Simulation summary

1. antiperovskite Sc3InB (Pm-3m), at 3 GPa: r2SCAN meta-GGA length of lattice vector a 4.634 Å, density ρ 4.346 g cm⁻³, average nearest-neighbor distance ⟨dNN⟩ 2.509 Å, shortest B nearest-neighbour distance 2.317 Å, longest center-to-vertex distance in the B coordination polyhedron 2.317 Å, ΔV/V -3.360 % [experiment: Sc3InB (Pm-3m) at ambient pressure: a = 4.56 Å (diffraction)]
2. Rb4Br3Cl (Pm-3m): HSEsol computed energy band gap 5.38 eV